DFT results

According to DFT-PBEsol, ferroelectric LiNbO3 (R3c) (remark: without LO-TO splitting) has a top zone-centre optical mode of 877 1/cm. Experiment gives LiNbO3 (R-3) a highest zone-centre phonon of 738 cm⁻¹ (powder, Raman scattering).

According to PET-OMat-S (machine-learned potential), magnetite (Fe3O4) (Fd-3m) (at 2 GPa) has a cell volume per atom of 11.3 Å^3/atom. Experiment gives Fe3O4 (Fd-3m) at ambient pressure a volume of 10.60 Å³/atom (298 K, diffraction).

At the PET-MAD-S 1.6 (machine-learned potential) level, B2 AuZn (Pm-3m) (-2% biaxial strain in the (001) plane) shows a lowest zone-centre optic mode frequency (negative when imaginary) of 128.6 1/cm.

According to AM05, Ba3Sn2O7 (I4/mmm, tetragonal) has a formation energy of -2.33 eV atom⁻¹.